According to PET-OMat-S (machine-learned potential), WMoSiGe3 [Amm2] (remark: without LO-TO splitting) has a highest optical phonon frequency at Γ of 314 1/cm.
At the r²SCAN+rVV10 level, TlTeH [P-1] (+0.8% biaxial strain in the (100) plane) (remark: without LO-TO splitting) shows a highest optical phonon frequency at Γ of 4337 1/cm.
According to HSE06, TiNi2 [Cmcm] (+1% uniaxial strain parallel to [010]) (remark: without LO-TO splitting) has a highest optical phonon frequency at Γ of 296 1/cm.
According to r2SCAN, BaCuAs2 [Cmcm] (on the lattice of BaPdAs2) (remark: without LO-TO splitting) has a highest optical phonon frequency at Γ of 176 1/cm.
At the MACE-MPA-0 (machine-learned potential) level, BaLuO6I [P312] ((0001)-plane biaxial strain: +2%) (remark: without LO-TO splitting) shows a highest optical phonon frequency at Γ of 653 1/cm.
According to r2SCAN, Cd3Zn3S5Se [P3m1] (using the Mg3Zn3S5Se cell parameters) (remark: without LO-TO splitting) has a highest optical phonon frequency at Γ of 363 1/cm.
According to MACE-MPA-0 (machine-learned potential), Ta2WSiC4 [P3m1] ((0001)-plane biaxial strain: +0.8%) (remark: without LO-TO splitting) has a highest optical phonon frequency at Γ of 584 1/cm.
At the rVV10 level, solid hydrogen peroxide (HO) [P41212] (P = 4 GPa) (remark: without LO-TO splitting) shows a highest optical phonon frequency at Γ of 3132 1/cm.
At the LDA level, HgGeS [P3m1] (-1.2% biaxial strain in the (0001) plane) (remark: doubtful: it relaxed to a cell whose proportions differ from the given one's by over 8%; without LO-TO splitting) shows a highest optical phonon frequency at Γ of 369 1/cm.
At the PET-OMAD-S (machine-learned potential) level, SrMoIr [P4/nmm] (remark: without LO-TO splitting) shows a highest optical phonon frequency at Γ of 265 1/cm.
At the PET-OMat-S (machine-learned potential) level, ScPdAg [I4mm] (remark: without LO-TO splitting) shows a highest optical phonon frequency at Γ of 213 1/cm.
According to PBEsol, Ba3In2O6 [I4/mmm] ((110)-plane biaxial strain: -1%) (remark: without LO-TO splitting) has a highest optical phonon frequency at Γ of 575 1/cm.
At the PET-OMat-S (machine-learned potential) level, Mg2Cd2SSe2Te [Amm2] (remark: without LO-TO splitting) shows a highest optical phonon frequency at Γ of 302 1/cm.
At the r2SCAN level, B5P3Sb2 [R3m] ((0001)-plane biaxial strain: +3%) (remark: without LO-TO splitting) shows a highest optical phonon frequency at Γ of 783 1/cm.
At the HISS level, FeIrRhGe [F-43m] (remark: doubtful: the cells may be in different spin or electronic states, so their differences needn't come from the stated change; without LO-TO splitting) shows a highest optical phonon frequency at Γ of 253 1/cm.
According to HSE06, Ta2Si [I4/mcm] (remark: without LO-TO splitting) has a highest optical phonon frequency at Γ of 440 1/cm.
At the SevenNet-l3i5 (machine-learned potential) level, HfNi2Cu [I-4m2] (remark: without LO-TO splitting) shows a highest optical phonon frequency at Γ of 224 1/cm.
According to PET-OMat-S (machine-learned potential), Os6AlSi [P4/mmm] (using the Ni6AlSi cell parameters) (remark: without LO-TO splitting) has a highest optical phonon frequency at Γ of 485 1/cm.
At the r2SCAN level, OsAsSb [Pmn21] (remark: without LO-TO splitting) shows a highest optical phonon frequency at Γ of 286 1/cm.
According to PET-OMat-S (machine-learned potential), NaAg3TiS4 [P-43m] (remark: without LO-TO splitting) has a highest optical phonon frequency at Γ of 373 1/cm.
According to PBEsol, Zn3N2 [P-3m1] (remark: without LO-TO splitting) has a highest optical phonon frequency at Γ of 405 1/cm.
According to MACE-MPA-0 (machine-learned potential), Pd7Cd [Fm-3m] (+2.4% uniaxial strain parallel to [110]) (remark: without LO-TO splitting) has a highest optical phonon frequency at Γ of 202 1/cm.
According to r2SCAN, CaCuO2 [P4/mmm] (remark: without LO-TO splitting) has a highest optical phonon frequency at Γ of 601 1/cm. Experimentally, CaCuO2 (infinite-layer, P4/mmm) has a highest zone-centre phonon of 573 cm⁻¹ (film, 300 K, infrared reflectivity).
At the PBE0+SOC level, ZnPbF6 [R-3] (+1% uniaxial strain parallel to [1-100]) (remark: without LO-TO splitting) shows a highest optical phonon frequency at Γ of 586 1/cm.